Calculated properties

Compound & Space group & Case & Method & Remark & Result & measured \\
\hline
Ni₃Hg₂S₂ & No. 166 & - & r2SCAN & - & shear modulus 30 GPa; Young's modulus 79 GPa & - \\
Ag₂CdSiS₄ & No. 31 & - & r2SCAN+rVV10 & - & density 4.60 g/cm³; energy above competing phases -7 meV/atom; cohesive energy 3.66 eV/atom & - \\
HfZr₄O & No. 15 & - & phonons alone in r2SCAN, at 300 K & - & mean free path of electrons at 300 K in r2SCAN 3.4 nm & - \\
HfTiAl & P63/mmc & (21-30) surface & PBEsol & - & surface energy 2.1 J/m2 & - \\
LaP₂ & No. 9 & - & r2SCAN & - & energy of formation -1.3 eV/atom & - \\
La₃Bi₃O₁₁ & No. 201 & - & r2SCAN, for the best-conducting or the mean polarisation & - & energy of the lowest plasmon for the best-conducting or the mean polarisation 0.94 eV & - \\
CuAlTe2 & I-42d & - & Boltzmann equation in r2SCAN & - & share of the lattice thermal conductivity that is tunnelling between modes at 300 K by the Boltzmann equation in r2SCAN 1.13 %; ratio of the lattice thermal conductivity in r2SCAN at 300 K in the best direction to that in the worst 1.02; lattice thermal conductivity in r2SCAN at 300 K in the worst direction 9.68 W/(m K); mean width of the phonons, as a share of their frequency, in r2SCAN at 300 K 1.0 %; mean lattice thermal conductivity at 300 K by the Boltzmann equation in r2SCAN 9.83 W/(m K) & thermal conductivity = 5.6 W/(m K) (300 K, less the electrons' part) \\
Cu₂ZnGeTeS₃ & No. 1 & temperature: 300 & Boltzmann equation in PBEsol & - & mean lattice thermal conductivity at 300 K by the Boltzmann equation in PBEsol 7.25 W/(m K); lattice thermal conductivity in its worst direction at 300 K by the Boltzmann equation in PBEsol 6.95 W/(m K); ratio of the best direction's lattice thermal conductivity to the worst's at 300 K by the Boltzmann equation in PBEsol 1.10; mean width of the phonons, as a share of their frequency, at 300 K by the Boltzmann equation in PBEsol 1.94 %; share of the lattice thermal conductivity that is tunnelling between modes at 300 K by the Boltzmann equation in PBEsol 1.34 % & - \\
ordered Bi₂Se₂.₅S₀.₅ & No. 12 & - & r2SCAN+rVV10 & - & bulk modulus 34 GPa & - \\
LuYO₂(O₂) & No. 8 & - & HSE06 & - & calculated band gap 5.8 eV & - \\
LiCuGa₂Te₄ & No. 82 & temperature: 300, mass of: Li, mass: 107.9 & Boltzmann equation in r2SCAN, with Li's mass set to 107.9 & - & share of the lattice thermal conductivity that is tunnelling between modes at 300 K by the Boltzmann equation in r2SCAN, with one element's mass changed 1.66 %; share of the heat-carrying phonons' scattering that is by four-phonon collisions at 300 K by the Boltzmann equation in r2SCAN, with one element's mass changed 13.0 %; free path beyond which half of the heat is carried at 300 K by the Boltzmann equation in r2SCAN, with one element's mass changed 143.5 nm; lattice thermal conductivity along a at 300 K by the Boltzmann equation in r2SCAN, with one element's mass changed 4.32 W/(m K); lattice thermal conductivity along b at 300 K by the Boltzmann equation in r2SCAN, with one element's mass changed 4.32 W/(m K); lattice thermal conductivity along c at 300 K by the Boltzmann equation in r2SCAN, with one element's mass changed 4.55 W/(m K) & - \\
MgScAlO₄ & No. 74 & - & HSE06 & - & calculated band gap 6.0 eV & - \\
NbNiSi & Pnma & (210) surface, no spin & r2SCAN & - & work function 4.6 eV & - \\
SrGa₄Se₇ & No. 7 & - & r2SCAN+rVV10 & - & density 4.84 g/cm³; energy above competing phases 30 meV/atom; cohesive energy 3.71 eV/atom & - \\
SrCu₂Ga & No. 166 & - & r2SCAN & - & spin polarisation of the current, negative for the minority spin 0.00 %; lowest plasma frequency of any direction 2.39 eV; highest plasma frequency of any direction 6.87 eV; resistivity times mean free path 12.6 10⁻¹⁶ Ω m²; resistivity times mean free path, along the best axis 9.2 10⁻¹⁶ Ω m²; resistivity times mean free path, along the worst axis 47.3 10⁻¹⁶ Ω m² & - \\
CaCu₂O₄ & No. 88 & - & r2SCAN+rVV10 & - & lattice thermal conductivity in its best direction at 300 K by the Boltzmann equation in r2SCAN 22.09 W/(m K) & - \\
LaCu4Al & Cmmm & (131) surface & r2SCAN & - & work function 3.5 eV & - \\
cubic SnO₂ & No. 205 & - & HSE06 with spin-orbit coupling where it matters, at 300 K & - & density-of-states mass of the electrons in HSE06 0.20 mₑ & - \\
Sr2Ga2O5 & Pbca & - & r2SCAN & - & net moment 0.0 μB/atom & - \\
hcp Hf & P63/mmc & (0001) surface & r2SCAN & - & surface energy 1.9 J/m2 & - \\
ZrTe₅ & No. 63 & - & r2SCAN+D4 & - & shear modulus 11 GPa; Young's modulus 29 GPa & Young's modulus = 110 GPa (orthorhombic, single crystal, 298 K, approximate value, flexural mode, vibrating reed) \\
MoRu₇ & No. 187 & (10-10)-oriented surface & r2SCAN & - & surface energy 3.0 J/m2 & - \\
SnVO₄ & No. 65 & temperature: 300 & Boltzmann equation in the hybrid HSE06 & without scattering by spins & mean lattice thermal conductivity at 300 K by the Boltzmann equation in HSE06 18.64 W/(m K); lattice thermal conductivity in its worst direction at 300 K by the Boltzmann equation in HSE06 13.33 W/(m K); ratio of the best direction's lattice thermal conductivity to the worst's at 300 K by the Boltzmann equation in HSE06 1.79 & - \\
ordered Mg₀.₅Zn₀.₅Se & No. 115 & carriers: electrons & PBEsol, with HSE06's band energies & - & electron mobility from full matrix elements, along the best axis 450 cm²/(V s); electron mobility in the basal plane, where the crystal is tetragonal, trigonal or hexagonal 450 cm²/(V s); electron mobility along c 440 cm²/(V s); weighted electron mobility, the mobility times the density-of-states mass to the power 3/2 32 cm²/(V s); momentum relaxation time of electrons 46 fs; size of the Seebeck coefficient with 10¹⁸ electrons per cm³, by that model 230 μV/K & - \\